First-principles data

Crystal	Symmetry	System	Theory	Remark	Result	experiment
antifluorite Li2S	Fm-3m	-1.5% biaxial strain in the (110) plane	PBEsol	doubtful	mean nearest-neighbour distance 2.415 Å; shortest bond length from Li to its first coordination sphere 2.415 Å; d_max from Li to its first coordination shell 2.441 Å	-
TaNbAl6	Cmmm	-	WC	doubtful: it includes the strain energy of another functional's geometry	alloy formation enthalpy from the I4/mmm parent compounds TaAl3 and NbAl3 -0.990 meV atom⁻¹	-
anti-NiAs-type NbN	-	(0001) in-plane biaxial strain of -1%	r2SCAN	-	frequency of the lowest Γ-point optical mode (negative values denote imaginary frequencies) 181.4 cm⁻¹; basal-plane resistivity due to electron-phonon scattering at room temperature 19.37 μΩ-cm; phonon resistivity ρph parallel to c at room temperature 15.59 μΩ-cm; λep 0.172; electron mean free path at room temperature 16.53 nm	unstrained NbN (Fm-3m): electron–phonon coupling constant 0.906 (by McMillan's formula); unstrained NbN (phase not stated): resistivity 58 μΩ cm; unstrained NbN (δ, cubic, B1 (rock-salt), Fm-3m): resistivity 60 μΩ cm
trigonal Hf2NbCN2	P-3m1	-	LDA	-	DOS within ~0.2 eV of EF 0.303 states/eV per atom	-
tetragonal RbKBr2	P4/mmm	-	PBEsol	-	calculated density 3.118 g cm⁻³; mean nearest-neighbour distance 3.358 Å; mean bond length at the K site for 6-fold coordination 3.358 Å; mean bond length at the Rb site for 6-fold coordination 3.358 Å	-
2H-SiC	-	at p = 6 GPa	GW (G₀W₀@PBE)	-	theoretical bandgap energy 3.10 eV	SiC (2H, P63mc) at ambient pressure: band gap 3.2 eV
bcc Rb	-	(001) in-plane biaxial strain of -0.8%	PBEsol	doubtful: the k-mesh, or the interpolation on it, may be too coarse	calculated density 1.634 g cm⁻³; mean nearest-neighbour distance 4.833 Å; shortest bond length from Rb to its first coordination sphere 4.833 Å; d_max from Rb to its first coordination shell 4.833 Å; strain along the (001) plane normal 2.017 %	unstrained Rb (body-centered cubic, Im-3m): density 1.532 g/cm³
alpha-Hf	-	-	r2SCAN	-	DOS within ~0.2 eV of EF 0.670 states/eV per atom; average electron speed at the Fermi level 4.256 10⁵ m/s; direction-averaged Drude plasma frequency 4.284 eV; free-carrier plasma energy in the ab plane 4.215 eV; intraband plasma energy for polarisation parallel to the c axis 4.420 eV; ρ × λ (directional average) 14.05 10⁻¹⁶ Ω m²	-